Experiment gives ZnTe (F-43m) a volume of 28.08 Å³/atom (diffraction). zinc-blende ZnTe was studied in DFT-r2SCAN, where its volume equals 28.6 Å³ per atom.
rhombohedral NaYSe2 (R-3m) (temperature: 300) was studied in DFT-r2SCAN, where its highest principal lattice thermal conductivity (LTC) at 300 K from an r2SCAN phonon BTE calculation equals 5.81 W m-1 K-1, its isotropic average of the lattice thermal conductivity tensor at 300 K without isotopic disorder (phonon Boltzmann equation, r2SCAN meta-GGA) equals 4.54 W m-1 K-1, its four-phonon contribution to the total scattering rate of heat-carrying phonons at 300 K (r2SCAN) equals 15.6 %, its phonon mean free path at 50% cumulative lattice thermal conductivity at 300 K (BTE, r2SCAN) equals 18.7 nm, its κph,a (300 K, r2SCAN BTE) equals 5.81 W m-1 K-1 and its lattice thermal conductivity along the b axis at 300 K (BTE, r2SCAN) equals 5.81 W m-1 K-1.
Within Boltzmann equation in r²SCAN+U, monoclinic CoV2O6 is found to have a relative contribution of phonon coherences to the lattice thermal conductivity at 300 K (BTE, r2SCAN+U) of 10.00 % and an average phonon linewidth-to-frequency ratio at 300 K from the Boltzmann transport equation with r2SCAN+U of 3.50 %.
monoclinic RbCo3O6 (C2/m) was studied in DFT-HSE06, where its magnetization M equals 0.00 Bohr magnetons per atom.
As measured, TeO2 (P41212) has a cohesive energy of 3.57 eV per atom (heats of formation). As measured, TeO2 (paratellurite, P41212) has a density of 6 g/cm³ (293 K). Within DFT-r2SCAN, γ-TeO2 (P2_12_12_1) is found to have a calculated density of 5.58 g cm⁻³, an E_hull (compound itself excluded from the hull) of -64 meV atom⁻¹ and a cohesive energy of 3.71 eV/atom.
L12 ScIr3 (Pm-3m) was studied in DFT-r2SCAN, where its volume equals 15.0 Å³ per atom.
cubic La3Au3Sb4 (I-43d) was studied in perturbation theory (r²SCAN), where its optical dielectric constant (AMSET input) equals 22.5.
Within DFT-r2SCAN, orthorhombic Zr9TiIn2 (Pmmm) is found to have a calculated density of 6.77 g cm⁻³, an E_hull (compound itself excluded from the hull) of 42 meV atom⁻¹, a cohesive energy of 5.21 eV/atom and a density of states at the Fermi level of 0.99 per eV per atom.
orthorhombic Ba3AlP3 (Cmce) was studied in Boltzmann equation in r²SCAN, where its fraction of the phonon thermal conductivity carried by interband tunneling at 300 K (r2SCAN BTE) equals 12.64 %, its lattice thermal conductivity anisotropy ratio κ_max/κ_min at 300 K (BTE, r2SCAN) equals 1.19, its minimum principal component of κph(300 K) from the BTE at the r²SCAN level equals 1.30 W m-1 K-1, its mean relative phonon linewidth at 300 K (BTE, r2SCAN) equals 2.75 % and its directionally averaged lattice thermal conductivity κL at 300 K from the r2SCAN phonon BTE equals 1.43 W m-1 K-1.
Nb7Mo5 (P4/mmm) was studied in DFT-r2SCAN, where its spectral width of the hyperbolic region equals 0.00 eV, its chroma C* equals 2, its lightness in CIE L*a*b* colour space equals 81, its CIE a* equals 2, its b* equals -1 and its minimum principal-axis plasma energy ħω_p,min equals 6.50 eV.
tetragonal BaZnAsF (P4/nmm) was studied in DFT-r2SCAN, where its magnetization M equals 0.00 Bohr magnetons per atom.
tetragonal Be2SeS (P-4m2) was studied in DFT-HSE06, where its magnetization M equals 0.00 Bohr magnetons per atom.
monoclinic Be2Sn2As3P (C2) was studied in AMSET without the carriers' screening of phonons (r²SCAN's bands fitted to HSE06's, with spin-orbit coupling), where its relative contribution of polar optical phonons to electron scattering in the pure crystal at 600 K equals 91 %, its best-to-worst-axis S²σ ratio at 600 K from AMSET, at the electron concentration that maximizes the best-axis S²σ equals 1.0, its n-type PF_max at 600 K (AMSET, best axis) equals 42.6 μW/(cm K²), its AMSET n-type conductivity at 600 K for n = 10¹⁹ cm⁻³ equals 143 S/cm and its AMSET-calculated mobility at 600 K for an electron concentration of 10¹⁹ cm⁻³ equals 89 cm²/Vs.
Within HSE06+D3, tetragonal LiPN2 (I-42d) is found to have a formation energy of -1.02 eV/atom.
Within rev-vdW-DF2, tetragonal SrO3 (P-42_1m) is found to have a magnetization M of 0.00 Bohr magnetons per atom.
Within r²SCAN+rVV10, tetragonal Ag2InAlSe4 (I-4) is found to have a bulk modulus K of 57 GPa.
Y4Te2SeS4 (C2/m) was studied in r²SCAN+rVV10, where its bulk modulus K equals 60 GPa.
Within r²SCAN+rVV10, tetragonal Ag2HgSnTe4 (I-4) is found to have a bulk modulus K of 44 GPa.
Hg2BeTe3 (Cc) was studied in DFT-HSE06, where its calculated Eg^dir equals 1.17 eV and its calculated electronic band gap Eg with SOC included equals 0.89 eV.
Within Meep, on r²SCAN, fcc La (Fm-3m) is found to have a WGP ER (λ = 193 nm) of -0.8 dB and a wire-grid transmittance T at λ = 193 nm of 20 %.
Experimentally, MgNb2O6 (Pbcn) has an optical gap of 4.2 eV (single crystal, 15 K, optical absorption edge). Within DFT-HSE06, orthorhombic MgNb2O6 (Pnma) is found to have a calculated band gap of 4.61 eV.
Within PBEsol against the same mixture relaxed again, orthorhombic Sc3SeS2 (Immm) (compare: mixture) is found to have a PBEsol energy relative to the mixture of competing phases of 60 meV atom⁻¹.
Within DFT-r2SCAN, tetragonal La16Ni8O33 (I-4) is found to have a maximum local moment m_max of 1.53 μ_B, a net magnetization of 0.00 T, an abs((N_↑ − N_↓)/(N_↑ + N_↓)) at EF of 3 % and an E(lowest non-FM order) − E(FM) of -22 meV per magnetic atom.
Within Boltzmann equation in the hybrid HSE06, orthorhombic AgSbTe (Pnma) (temperature: 300) is found to have a Tr(κph)/3 at 300 K at the HSE06 level of 1.38 W m-1 K-1, a phonon thermal conductivity κph in the direction where it is lowest, from the Boltzmann equation with HSE06 at 300 K of 1.05 W m-1 K-1, an anisotropy factor κ_lat(max)/κ_lat(min) at T = 300 K from the BTE with the HSE06 hybrid functional of 1.77, an avg. phonon linewidth/frequency (300 K, BTE, HSE06) of 4.90 % and a ratio of coherences' conductivity κC to total lattice thermal conductivity at 300 K (Boltzmann equation, HSE06) of 6.00 %.